Ru5Ge (P-3m1, trigonal); optPBE-vdW; theoretical bandgap: 0.0 eV
Sr2AuSb (I4/mmm); N12-SX; theoretical bandgap: 0.8 eV
Ti2VSi2 (P4/mbm, tetragonal); WC; theoretical bandgap: 0.0 eV
B2 MnPd (Pm-3m), -2% biaxial strain in the (110) plane; HISS (remark: not the ground state); theoretical bandgap: 0.0 eV [expt.: unstrained MnPd (P4/mmm): band gap 0 eV (metallic, no gap)]
MoN2F4 (P-1, triclinic), under uniaxial strain of -1.6% in the [100] direction; HISS; theoretical bandgap: 3.3 eV
SnGe3Se4 (Cm, monoclinic); HSE06 hybrid DFT; theoretical bandgap: 1.5 eV
Ba3SrNb2O9 (P-3m1, trigonal), ε_biax = +2.4% in the (0001) plane; DFT (PBEsol); theoretical bandgap: 2.8 eV
GaInS2 (R3m, rhombohedral), with the lattice vectors of ScInS2; HSE06 hybrid DFT (remark: doubtful: a control may not isolate what it is meant to, or may not be quite as described); theoretical bandgap: 0.9 eV
WN (P-62m); HISS; theoretical bandgap: 0.0 eV
Ti2AlN (P63/mmc, hexagonal), uniaxial ε_[1-100] = +2%, ε⊥ = 0; HSE06 hybrid DFT; theoretical bandgap: 0.0 eV [expt.: unstrained Ti2AlN (MAX phase, P63/mmc): band gap 0 eV (a metal, no gap)]
Na2CaGeCl6 (R3), at 2 GPa; HSEsol; theoretical bandgap: 5.0 eV
In2Al2N3As (Pm), -2% biaxial strain in the (001) plane; HSE06 hybrid DFT; theoretical bandgap: 0.0 eV
Ba3Ga2O6 (I4/mmm, tetragonal); HSE06 hybrid DFT; theoretical bandgap: 2.5 eV
LiNaCl2 (I-42d); TASK; theoretical bandgap: 8.9 eV
CdZnSSe (P3m1, trigonal); HSE06 hybrid DFT; theoretical bandgap: 2.2 eV [expt.: Cd0.5Zn0.5S0.5Se0.5 (wurtzite, P63mc): band gap 2.43 eV (film, 300 K, optical transmission)]
CuAg2Al3O6 (C2/m); HSE06 hybrid DFT; theoretical bandgap: 3.0 eV
Ca2MgN2 (C2/m, monoclinic); HSE06 hybrid DFT; theoretical bandgap: 1.1 eV
BaHfAs2O8 (C2/m); HSE06 hybrid DFT; theoretical bandgap: 6.1 eV
InGa2AlP4 (Pmm2, orthorhombic); DFT-LDA; theoretical bandgap: 1.2 eV
KSc2F7 (Cmmm, orthorhombic); LDA (VWN); theoretical bandgap: 5.8 eV
Cs3Br2I (P-3m1, trigonal); HSEsol; theoretical bandgap: 4.7 eV
Cd2HgZnSe3S (Pmm2, orthorhombic), ε_biax = -2.4% in the (001) plane; M06-SX; theoretical bandgap: 1.2 eV
marcasite-type FeSe2 (Pnnm, orthorhombic), at 2 GPa; r2SCAN meta-GGA; theoretical bandgap: 0.8 eV [expt.: FeSe2 (Pnnm) at ambient pressure: band gap 0.9 eV]
Ti2CuPdGa2 (P-6m2, hexagonal); r2SCAN meta-GGA; theoretical bandgap: 0.0 eV